First-principles data

| formula | space group | case | measured | functional | remark | result |
|---|---|---|---|---|---|---|
| Mg2Fe2Se5 | Pmmn, orthorhombic | - | - | r2SCAN+rVV10 | - | largest atomic moment 3.26 μB; magnetisation 0.00 T; lead of parallel spins over the best other order -430 meV per magnetic atom |
| FeCo2Ga4 | R-3m | - | - | DFT (r2SCAN) | - | volume 13.1 Å³/atom |
| YPt7Al4 | I4/mmm, tetragonal | compare: mixture | - | DFT (LDA) | - | volume in LDA 14.81 Å³ per atom; formation energy in LDA -1.045 eV per atom |
| GaAl2V3O12 | C2, monoclinic | - | - | hybrid DFT (HSE06) | - | Young's modulus in HSE06 40 GPa; shear modulus 19 GPa; bulk modulus 14 GPa; shear modulus of the softest plane and direction 12.1 GPa |
| Sc2GaVN2 | P63/mmc, hexagonal | - | - | DFT (r2SCAN) | - | density 4.96 g/cm³; energy above competing phases 197 meV/atom; cohesive energy 5.55 eV/atom; states at Fermi level 0.43 per eV per atom |
| Cd4MnFe4Al6S20 | C2 | - | - | DFT (r2SCAN) | - | magnetic moment 0.14 μB/atom |
| Nb3Mo2C | C2/m, monoclinic | - | - | DFT (r2SCAN) | - | formation energy -0.30 eV/atom |
| LiNbRu2 | Fm-3m | - | - | DFT (r2SCAN) | - | magnetic moment 0.00 μB/atom |
| ScMo2N3 | P-1 | - | - | DFT (r2SCAN) | - | magnetic moment 0.00 μB/atom |
| Na2SrSnSe4 | I-42m, tetragonal | - | - | r2SCAN+rVV10 | - | magnetic moment 0.00 μB/atom |
| HfTiMn3Al | R3m | - | - | DFT (r2SCAN) | - | largest atomic moment 3.00 μB; magnetisation 0.19 T; size of the spin polarisation at Fermi level 10 % |
| Na6Cd2O2(O2)3 | R3m, rhombohedral | - | - | G₀W₀@HSE06 | - | least direct gap by G0W0 from HSE06 2.89 eV; excess of the least direct gap over the band gap by G0W0 from HSE06 0.04 eV |
| Y4CoSi2 | Pnma, orthorhombic | - | - | DFT (r2SCAN) | - | density 4.65 g/cm³; energy above competing phases 37 meV/atom; cohesive energy 4.95 eV/atom; states at Fermi level 0.49 per eV per atom |
| RbCdAs | Pnma, orthorhombic | - | - | r2SCAN+rVV10 | - | bulk modulus 39 GPa |
| CuFeO(AsO4) | Pnma | - | - | DFT (r2SCAN) | - | volume 11.8 Å³/atom |
| dicalcium silicate | C2/c, monoclinic | - | Ca2SiO4 (phase not stated): Young's modulus = 140 GPa | DFT (r2SCAN) | - | shear modulus 51 GPa; Young's modulus 130 GPa |
| ScFeC2 | P63/mmc, hexagonal | temperature: 300 | - | PET-OMat, anharmonic (SCPH), on a structure that the potential relaxed and DFT didn't | - | lowest static frequency in the superlattice at 300 K by SCPH in a learned potential -151 cm⁻¹; static frequency of the softest mode that doubles the cell at 300 K by SCPH in a learned potential 89 cm⁻¹; anharmonicity σ, with zero-point motion, at 300 K by SCPH in a learned potential 0.28; temperature from which it is stable by SCPH in a learned potential 1300 K; anharmonicity σ, without zero-point motion, at 300 K by SCPH in a learned potential 0.27 |
| LaCoGa6 | P4/mmm | - | - | DFT (r2SCAN) | - | volume 17.9 Å³/atom |
| Mo2Ni3Si Laves phase | - | - | - | DFT (r2SCAN) | the magnetic order is undecided | largest atomic moment 0.42 μB; magnetisation 0.23 T; size of the spin polarisation at Fermi level 16 %; lead of parallel spins over the best other order 0.0 meV per magnetic atom |
| MnFe3B2 | Fdd2, orthorhombic | - | - | DFT (r2SCAN) | - | bulk modulus 197 GPa |
| magnesium selenide | I41md, tetragonal | - | MgSe (Fm-3m): formation enthalpy = -293 kJ/mol (powder, tabulated experimental enthalpy) | r2SCAN+rVV10 | - | formation energy -1.01 eV/atom |
| Li3YMn2Zr2N6 | P3m1, trigonal | (11-20) surface plane | - | DFT (r2SCAN) | - | surface energy 1.59 J/m2 |
| Be7B2C3 | P63mc, hexagonal | (0001) surface plane | - | DFT (r2SCAN) | may be polar | surface energy 1.53 J/m2 |
| LiCoCr4S8 | F-43m, cubic | - | - | DFT (r2SCAN) | - | shear modulus 34 GPa; Young's modulus 90 GPa |